Simulation summary

compound; space group; system; theory; remark; theoretical band gap [eV]; observed
Ce2ZnZrO6; Fm-3m; -; PBE; -; 0.1; -
Ruddlesden-Popper Sr2TiO4; -; pressurized to 5 GPa; HSE06; -; 3.5; Sr2TiO4 (I4/mmm) at ambient pressure: band gap 3.52 eV (powder, 295 K, diffuse reflectance)
ordered GaAs0.25Sb0.75; R3m; under biaxial strain of +4.5% in the (0001) plane; PBE+D3(BJ); -; 0.0; unstrained GaAs0.25Sb0.75 (alloy, F-43m): band gap 0.68 eV (polycrystal, 300 K, optical)
LiCa2YTi4O12; I4/mmm; pressurized to 4 GPa; LDA; -; 1.9; -
Sb2Te3; Pnma; uniaxially strained by +2.4% along [001], zero transverse strain; optB88-vdW; -; 0.4; unstrained Sb2Te3 (tetradymite, R-3m): band gap 0.3 eV (298 K)
ordered Si0.5Ge0.5; Pm; -1.6% [010] uniaxial strain; HSE06@PBE; -; 0.7; Si0.5Ge0.5 (alloy, amorphous): optical gap 1.43 eV (film, hydrogenated a-Si,Ge:H, about 50 at.% Ge, magnetron sputtered, Tauc plot)
B3V3N8; P-6; -; PBE; -; 0.0; -
ordered Sn0.25Ge0.75; P-3m1; (0001) biaxial strain, ε∥ = +4.5%, ε⊥ = 0; HSE06; doubtful: the step to a band edge, which was taken from another method's bands, may not hold here; 0.0; -